cubic SnNb3, under uniaxial strain of +1.6% in the [001] direction, other dimensions fixed / GGA-PBEsol / mean density of states in a window of roughly ±0.2 eV centred on EF: 1.352 states/eV per atom / E_strain: 1.433 meV atom⁻¹ / uniaxial stress (+ tensile, − compressive): 3.091 GPa
IrCo3Ge4 (space group Pm, No. 6) / PET-OMat-S (machine-learned potential) (remark: doubtful: it relaxed to a cell whose proportions differ from the given one's by over 8%) / vt (polycrystal): 2.351 km s⁻¹ / Debye temperature derived from elastic moduli: 325.8 K
H2HgF4 (space group C2/m, No. 12), at p = 3 GPa / HSE06+D3 (remark: doubtful: two programs disagree under rVV10; without LO-TO splitting) / highest optical phonon frequency at Γ: 2175 cm-1
Sc2O2Se (space group P-3m1), -2% uniaxial strain along [0001] / SevenNet-l3i5 (machine-learned potential) / lowest zone-center optical phonon frequency (negative if imaginary): 122.1 cm-1
SnGe2Te3 (space group Cm, No. 8) / HSE12 / calculated minimum vertical band gap: 0.602 eV
BaP (space group P-6m2, No. 187), using the CaP cell parameters / r²SCAN / mean density of states in a window of roughly ±0.2 eV centred on EF: 0.368 states/eV per atom / Fermi-surface average of vF: 2.348 10⁵ m/s
chalcopyrite GaAgSe2 (space group I-42d, No. 122), at p = 6 GPa / MACE-MPA-0 (machine-learned potential) (remark: without LO-TO splitting) / highest optical phonon frequency at Γ: 263 cm-1; vs experimental value: GaAgSe2 (I-42d) at ambient pressure: highest zone-centre phonon = 252.1 cm⁻¹ (polarised infrared spectroscopy)
Hg2SeS (space group C2/m, No. 12) / GGA-PBEsol / volume: 23 A^3/atom
AlBN2 (space group R3m), at 3 GPa / r²SCAN / volume: 8 A^3/atom
NbF2Cl2 (space group P2/c, No. 13), at p = 4.5 GPa / rVV10 / mean density of states in a window of roughly ±0.2 eV centred on EF: 1.032 states/eV per atom
SnCsH (space group P21/m, No. 11) / GGA-PBEsol (remark: without LO-TO splitting) / highest optical phonon frequency at Γ: 1505 cm-1
SnAg2MgSe4 (space group I-42m, No. 121), (100) in-plane biaxial strain of +1%, no out-of-plane cell relaxation / HSE (remark: without LO-TO splitting) / highest optical phonon frequency at Γ: 271 cm-1
K4SeSO6 (space group P3m1), -3% biaxial strain in the (0001) plane / PET-MAD-S 1.6 (machine-learned potential) / volume: 18 A^3/atom
ZnPtRhNb (space group F222, No. 22) / GGA-PBEsol (remark: doubtful: it relaxed to a cell whose proportions differ from the given one's by over 8%) / mean density of states in a window of roughly ±0.4 eV centred on EF: 0.471 states/eV per atom
LaGeNO2 (space group Imma) / BEEF-vdW (remark: without LO-TO splitting) / highest optical phonon frequency at Γ: 712 cm-1
Zn2CdBe2Se5 (space group R3m, No. 160) / optB88-vdW / electron effective mass: 0.13 m₀
ruarsite (RuAsS) (space group P21/c, No. 14) / GGA-PBEsol / lowest zone-center optical phonon frequency (negative if imaginary): 138.5 cm-1
Ni2Ti (space group Cmcm, No. 63), +1% uniaxial strain parallel to [010] / vdW-DF3-opt2 (remark: doubtful: the average over energy may be far from the value at the Fermi level itself, and can even change the other way) / mean density of states in a window of roughly ±0.2 eV centred on EF: 0.889 states/eV per atom
Al5ScN6 (space group P-4m2, No. 115), -0.8% isotropic strain within the (110) plane / GGA-PBEsol (remark: without LO-TO splitting) / highest optical phonon frequency at Γ: 831 cm-1
Mo4TaTi (space group Cmmm, No. 65) / GGA-PBEsol / mean density of states in a window of roughly ±0.2 eV centred on EF: 0.573 states/eV per atom / G_Hill: 107.9 GPa / aggregate Young's modulus Y (VRH): 280.9 GPa / orientationally averaged unscreened plasma frequency: 6.731 eV / direction-averaged ρλ: 7.871 10⁻¹⁶ Ω m² / Poisson's ratio (Voigt–Reuss–Hill average): 0.301
LiTiPdIn (space group F-43m) / GGA-PBEsol / bulk modulus K: 117 GPa
NbMo3 (space group Fm-3m) / PBEsol+SOC / mean density of states in a window of roughly ±0.2 eV centred on EF: 0.529 states/eV per atom / Fermi-surface average of vF: 6.820 10⁵ m/s
SnGaNi (space group F-43m, No. 216) / r²SCAN / unit-cell edge length a: 5.913 Å / ρ: 7.940 g/cc / average nearest-neighbour interatomic distance: 2.560 Å
BaO (space group P63/m, No. 176) / r²SCAN (remark: without LO-TO splitting) / highest optical phonon frequency at Γ: 405 cm-1; vs experimental value: BaO (Fm-3m): highest zone-centre phonon = 146 cm⁻¹ (infrared TO mode)
Pb3Mg2S3Se2 (space group R-3m, No. 166), -1% isotropic strain within the (10-10) plane / GGA-PBEsol (remark: without LO-TO splitting) / highest optical phonon frequency at Γ: 296 cm-1
Fe3YLa2Si6 (space group C2/m, No. 12) / PET-OMat-S (machine-learned potential) / G_Hill: 51.80 GPa / aggregate Young's modulus Y (VRH): 133.8 GPa / highest zone-center phonon frequency of the computed cell: 362.1 cm-1 / formation energy referenced to the R-3m phases of LaFeSi2 and YFeSi2: 12.25 meV atom⁻¹ / Poisson's ratio (Voigt–Reuss–Hill average): 0.292 / polycrystalline longitudinal sound velocity: 5.655 km s⁻¹
Zn2CdAl2 (space group I4/mmm) / r²SCAN+SOC / volume: 18 A^3/atom
AlGa5P4As2 (space group P3m1, No. 156), -1% uniaxial strain parallel to [11-20] / PET-OMat-S (machine-learned potential) / volume: 22 A^3/atom
Mo3WTe8 (space group Imm2, No. 44), -1.5% isotropic strain within the (010) plane / evGW@r²SCAN / calculated minimum vertical band gap: 1.228 eV
GaYO3 (space group R3c, No. 161) / r²SCAN / volume: 11 A^3/atom
ZrY2C2N (space group C2/m, No. 12) / HSE / mean density of states in a window of roughly ±0.4 eV centred on EF: 0.329 states/eV per atom / formation energy referenced to the P-3m1 phases of Y2ZrN3 and Y2ZrC3: -14.13 meV atom⁻¹
ZnCd3Te2S2 (space group Pmm2, No. 25) / MACE-MPA-0 (machine-learned potential) / G_Hill: 15.86 GPa / aggregate Young's modulus Y (VRH): 42.50 GPa / highest zone-center phonon frequency of the computed cell: 249.0 cm-1 / formation energy referenced to the Pmm2 phases of Cd3ZnS4 and Cd3ZnTe4: 36.71 meV atom⁻¹ / Poisson's ratio (Voigt–Reuss–Hill average): 0.340 / polycrystalline longitudinal sound velocity: 3.577 km s⁻¹